Simulation summary

## GaSe, sheet
DFT (r2SCAN) results
mean 2D Young's modulus: 77.51 N/m

## O6ScTiY2 in #87
DFT-PBE results
D(E_F): 0.440 states/eV per atom
spin polarization around the Fermi energy: 80.52 %
maximum spin magnetic moment on a single atom: 0.406 μ_B

## orthorhombic B2Os in #59, P = 4 GPa
DFT-PBEsol results
theoretical bandgap: 0.00 eV
experiment: B2Os (orthorhombic, Pmmn) at ambient pressure: band gap 0 eV (metallic, no gap)

## AlGa5N6 in #146
HSE06@PBE results
theoretical min. direct gap: 3.563 eV